{"formula": "MoCoNiCu", "sg": "I-4m2", "xc": "GGA-PBEsol", "lattice constant a [Å]": 3.542, "lattice constant c [Å]": 7.407, "density [g/cm³]": 9.901, "mean distance to the nearest neighbour [Å]": 2.505}
{"formula": "Ti2InC", "sg": "P63/mmc", "case": "+2% biaxial strain in the (0001) plane", "xc": "r²SCAN", "volume [Å³ per atom]": 15.5}
{"formula": "kotulskite (PdTe)", "sg": "P63/mmc", "xc": "GGA-PBEsol", "calculated band gap [eV]": 0.00, "experimental value": "band gap = 0 eV (a metal, no gap)"}
{"formula": "antifluorite sodium selenide", "case": "+1% biaxial strain in the (001) plane", "xc": "GGA-PBE", "energy relative to the unstrained cell [meV/atom]": 0.427, "mean in-plane stress, positive in tension [GPa]": 0.492}
{"formula": "MoWC2", "sg": "P-3m1", "xc": "rSCAN", "volume [Å³ per atom]": 10.5}
{"formula": "CsCl-type ScCu", "xc": "LDA+SOC", "density of states within about 0.4 eV of the Fermi level [states/eV per atom]": 0.874}
{"formula": "LaSnPb2", "sg": "P4/mmm", "xc": "LDA", "volume [Å³ per atom]": 27.4}
{"formula": "CaSiF6 (calcium fluorosilicate)", "sg": "Fm-3m", "xc": "vdW-DF-C09", "energy of formation [eV per atom]": -3.69, "experimental value": "CaSiF6 (tetragonal): formation enthalpy = -2824 kJ/mol (298.15 K)"}
{"formula": "Al (aluminum)", "case": "-1.5% biaxial strain in the (001) plane", "xc": "PBE+D4", "remark": "doubtful: the k-mesh, or the interpolation on it, may be too coarse", "energy relative to the unstrained cell [meV/atom]": 4.861, "mean in-plane stress, positive in tension [GPa]": -2.456}
{"formula": "alpha-titanium", "xc": "EAM (force field)", "remark": "without LO-TO splitting", "top optical phonon [cm⁻¹]": 289}
{"formula": "ordered Si0.5Ge0.5", "sg": "P-6m2", "xc": "GGA-PBEsol", "volume [Å³ per atom]": 21.2}
{"formula": "calcite-type scandium borate", "sg": "R-3c", "case": "at 4.5 GPa", "xc": "r²SCAN", "mean electron mass [electron masses]": 1.42}